DFT (PBEsol) predicts that Mn2CoNiP2 in Pmn21 (+4.5% biaxial strain in the (001) plane) has a volume of 11.5 Å³/atom.
DFT (PBE) gives tetragonal ZrHf₃O₈ in P4̄2m, tetragonal ([001] axis strained uniaxially by -1%) a volume of 11.2 Å³/atom.
DFT (PBEsol) gives orthorhombic Sn₂Nb₃Ta₃ in Pmm2, orthorhombic ([100] axis strained uniaxially by -2%) a volume of 18.0 Å³/atom.
DFT (PBEsol) gives tetragonal Mg₂Co₃Fe₃C₂ in P4mm, tetragonal a volume of 10.6 Å³/atom.
PET-OMat-S (machine-learned potential) gives monoclinic Ti₄GeSi₇ in C2, monoclinic ([001] axis strained uniaxially by +1.2%) a volume of 14.5 Å³/atom.
In the lab, CoS2 (Pa-3) shows a volume of 14.16 Å³/atom (295 K, diffraction). DFT (PBEsol) predicts that pyrite CoS₂ has a volume of 13.1 Å³/atom.
DFT (PBEsol) predicts that monoclinic SnZn₃Pd₃Ge in Pm, monoclinic has a volume of 15.2 Å³/atom.
PBE+U predicts that orthorhombic Fe₂Rb₂O₃ in Pnma, orthorhombic has a volume of 22.1 Å³/atom.
DFT (PBEsol) predicts that Ge5SSe2Te2 in Imm2 has a volume of 23.2 Å³/atom.
DFT (PBEsol) predicts that monoclinic MoK₄CO₆ in C2, monoclinic has a volume of 16.7 Å³/atom.
PET-MAD-S 1.6+D3(BJ) (machine-learned potential) predicts that rhombohedral BeGeS₃ in R3m, rhombohedral ((0001) in-plane biaxial strain of -0.8%) has a volume of 18.9 Å³/atom.
vdW-DF-cx gives monoclinic Ge₆SSe₂Te₃ in C2/m, monoclinic (at 6 GPa) a volume of 22.3 Å³/atom.
Experiment gives Pd2Si (P-62m) at ambient pressure a volume of 13.94 Å³/atom (diffraction). r2SCAN meta-GGA predicts that hexagonal Pd₂Si in P6₃/mmc, hexagonal (at 1.5 GPa) has a volume of 14.0 Å³/atom.
DFT-LDA gives rhombohedral AlGaO₃ in R3c, rhombohedral ((0001) in-plane biaxial strain of +1%) a volume of 9.0 Å³/atom.
DFT (PBE) predicts that tetragonal RhIr in P4/mmm, tetragonal ((001) in-plane biaxial strain of -2.25%) has a volume of 13.9 Å³/atom.
PET-OMAD-S (machine-learned potential) predicts that TaTi3Si4 in Pmmm (-0.8% uniaxial strain along [100]) has a volume of 14.5 Å³/atom.
r2SCAN meta-GGA gives PtCo2Si6 in P-3m1 a volume of 13.6 Å³/atom.
DFT (PBEsol) gives monoclinic SnGe₃Te₄ in Cm, monoclinic ((001) in-plane biaxial strain of -0.5%) a volume of 27.1 Å³/atom.
r²SCAN+D3(BJ) predicts that rhombohedral MoSTe in R3m, rhombohedral has a volume of 21.2 Å³/atom.
SCAN predicts that HgSb3 in Pm-3m has a volume of 26.5 Å³/atom.
DFT (PBE) gives rhombohedral Zn₂AuIrGe₂ in R3m, rhombohedral a volume of 18.7 Å³/atom.
DFT (PBE) gives rhombohedral Sn₂ZnMgO₆ in R3, rhombohedral a volume of 12.1 Å³/atom.
In the lab, unstrained TaC (Fm-3m) shows a volume of 11.04 Å³/atom (diffraction). PET-OMat-S (machine-learned potential) gives rock salt TaC in Fm3̄m, cubic ((110) in-plane biaxial strain of +1.5%) a volume of 11.4 Å³/atom.
In the lab, LuCd3 (Cmcm) at ambient pressure shows a volume of 22.39 Å³/atom (diffraction). DFT (PBEsol) gives LuCd3 in Fm-3m (at 3 GPa) a volume of 20.5 Å³/atom.
GFN1-xTB (tight binding) gives monoclinic GeSi₅N₈ in Pm, monoclinic ([010] axis strained uniaxially by -1.5%) a volume of 11.5 Å³/atom.
Experimentally, AuMg (Pm-3m) at ambient pressure has a volume of 17.48 Å³/atom (diffraction). MACE-MPA-0 (machine-learned potential) gives CsCl-type AuMg (at 12 GPa) a volume of 16.0 Å³/atom.
DFT (PBE) gives tetragonal WHfO₅ in I4mm, tetragonal a volume of 19.7 Å³/atom.
DFT (PBE) gives tetragonal Nb₂CaSrO₆ in P4/mmm, tetragonal a volume of 13.2 Å³/atom.
r²SCAN+D3(BJ) predicts that orthorhombic Sn₃CdO₄ in Pmm2, orthorhombic (at 6 GPa) has a volume of 15.2 Å³/atom.
PET-OMAD-S (machine-learned potential) predicts that monoclinic Al₃In₃PSb₅ in Pm, monoclinic has a volume of 29.9 Å³/atom.
DFT (PBEsol) predicts that monoclinic NiHfSi₄ in P2/c, monoclinic (at 6 GPa) has a volume of 13.7 Å³/atom.
r2SCAN meta-GGA predicts that rhombohedral Zr₆CN₃ in R3, rhombohedral ((0001) in-plane biaxial strain of -3%) has a volume of 14.1 Å³/atom.